DFT results

| Compound | Symmetry | System | Method | Remark | ω_max(Γ) [cm⁻¹] | experimental value |
|---|---|---|---|---|---|---|
| Ta2Re2S6TeSe | Cm | - | PET-OMAD-S (machine-learned potential) | without LO-TO splitting | 407 | - |
| Co2WGe2 | I4/mmm | - | HSE | without LO-TO splitting | 376 | - |
| Ti3FeAl4 | P4/mmm | - | MACE-MPA-0 (machine-learned potential) | without LO-TO splitting | 321 | - |
| Sc5C3N | P63mc | - | GGA-PBEsol | without LO-TO splitting | 630 | - |
| Ti7Co | Im-3m | - | GGA-PBEsol | without LO-TO splitting | 255 | - |
| NbNi2 | Immm | - | GGA-PBEsol | without LO-TO splitting | 243 | - |
| Ca2Ge4Se3S3 | P2/m | - | SevenNet-l3i5 (machine-learned potential) | without LO-TO splitting | 234 | - |
| V3NbNi2 | P4/mmm | - | SevenNet-l3i5 (machine-learned potential) | without LO-TO splitting | 232 | - |
| Co2ZnSn4 | R-3m | - | GGA-PBEsol | without LO-TO splitting | 225 | - |
| HfTa4C4P | I4/mmm | - | MACE-MPA-0 (machine-learned potential) | without LO-TO splitting | 621 | - |
| BaZrN2 | I-42d | - | PET-MAD-S 1.6 (machine-learned potential) | without LO-TO splitting | 773 | - |
| BaCd2P2 | P-3m1 | +3% biaxial strain in the (11-20) plane, other dimensions held | PET-OMAD-S (machine-learned potential) | without LO-TO splitting | 239 | unstrained BaCd2P2 (P-3m1): highest zone-centre phonon 262 cm⁻¹ (powder, Raman) |